First-principles data

When Ge (cubic, Fd-3m) is measured, the density is 5.33 g/cm³ (298 K). At the DFT-PBE level, simple cubic Ge (Pm$\bar{3}$m, no. 221) shows a calculated density of 6.066 g/cc, a mean NN distance of 2.709 Å, a unit-cell edge length a of 2.709 Å and a ⟨d$_{NN}$⟩ (Ge site, 3-fold coordination) of 2.709 Å.
At the PET-MAD-S 1.6 (machine-learned potential) level, ordered Hf$_{0.25}$Ti$_{0.75}$O$_2$ (Cm, no. 8) shows an atomic volume of 12.6 Å^3/atom.
At the DFT-PBEsol level, HfSnO$_4$ (Cmmm, no. 65) (remark: doubtful: it includes the strain energy of another functional's geometry) shows an E$_{form}$ of -2.62 eV atom⁻¹.
As measured, InN (P63mc) has a bulk modulus of 126 GPa (powder). According to DFT-r2SCAN, InN has a compression modulus of 138 GPa.
At the r2SCAN+rVV10 level, NbW$_3$S$_7$Se (P3m1, no. 156) shows a N(E) within ~0.4 eV of E$_F$ of 0.183 states/eV per atom.
According to r2SCAN+D3(BJ), ordered Ga$_{0.5}$Al$_{0.5}$As (P$\bar{3}$m1, no. 164) has a N(E) within ~0.2 eV of E$_F$ of 0.321 states/eV per atom and a ⟨v$_F$⟩ of 6.963 10⁵ m/s.
At the DFT-PBE level, ordered Mg$_{0.5}$Cd$_{0.5}$Se$_{0.25}$Te$_{0.75}$ (Amm2, no. 38) shows an E$_{form}$ of -0.72 eV atom⁻¹.
According to DFT-r2SCAN, NaPdSi2 (Cmcm) has a theoretical E$_{gap}$ of 0.00 eV.
At the DFT-PBE level, MgZnSi2N4 (P21) (-3% uniaxial strain along [001]) shows an atomic volume of 10.6 Å^3/atom.
According to MS2, Pd$_6$GeSi$_2$ (P$\bar{6}$, no. 174) (-2.25% strain applied along the [0001] axis) has a N(E) within ~0.2 eV of E$_F$ of 0.213 states/eV per atom.
According to DFT-r2SCAN, LiIn$_3$As$_2$Se$_2$ (P$\bar{4}$m2, no. 115) has a harmonic average of the effective mass of holes over crystal directions of 0.211 m0.
As measured, ZrGeO4 (I41/a) has a bulk modulus of 238 GPa. At the DFT-PBE level, ZrGeO4 (I-4m2) shows a compression modulus of 166 GPa.
At the DFT-r2SCAN level, Hf3Ti2MoN6 (Pm) shows a N(E) within ~0.4 eV of E$_F$ of 0.357 states/eV per atom.
Measurements on NiWO4 (P2/c) find an ordered moment of 2.25 μB (for Ni, by neutron diffraction, on a single crystal). At the DFT-r2SCAN level, monoclinic NiWO$_4$ ((001) in-plane biaxial strain of -0.75%) shows a highest spin magnetic moment among all atomic sites of 1.659 Bohr magnetons, an E$_{strain}$ of 1.293 meV per atom and an average in-plane stress (tensile positive) of -2.302 GPa.
According to rev-vdW-DF2, GaInB2N4 (P3m1) has a theoretical E$_{gap}$ of 0.00 eV.
According to SevenNet-0 (machine-learned potential), ordered Hg$_{0.5}$Zn$_{0.5}$Se (P3m1, no. 156) has an atomic volume of 27.2 Å^3/atom.
According to GFN1-xTB (tight binding), 4H-GeC (P6$_3$mc, no. 186) (relaxed from P63mc polymorph 2) has an atomic volume of 12.4 Å^3/atom.
According to r2SCAN+rVV10, Ta2WSi6 (C222) has a N(E) within ~0.2 eV of E$_F$ of 0.272 states/eV per atom.
At the DFT-PBEsol level, Li$_4$MoH$_4$ (I4/m, no. 87) shows a theoretical E$_{gap}$ of 0.00 eV.
According to DFT-PBEsol, Zn$_3$Ga$_2$O$_6$ (R3m, no. 160) has an atomic volume of 11.1 Å^3/atom.
In the lab, MgS (Fm-3m) shows a volume of 17.61 Å³/atom (diffraction). At the CHGNet 0.3.0 (machine-learned potential) level, niningerite (MgS) shows an atomic volume of 17.9 Å^3/atom.
According to DFT-r2SCAN, high-temperature clinoenstatite (MgSiO$_3$) (C2/c, no. 15) ((001) in-plane biaxial strain of -1.5%) has a longest Mg–neighbour distance in the first coordination sphere of 2.274 Å and a strain perpendicular to the (001) plane of 1.146 %.
At the DFT-PBEsol level, AlGeSiO6 (P2) (+0.8% biaxial strain in the (001) plane) shows a N(E) within ~0.2 eV of E$_F$ of 0.733 states/eV per atom.
According to GFN1-xTB (tight binding), a sheet of WMoS4 has an electron band mass of 0.49 m0.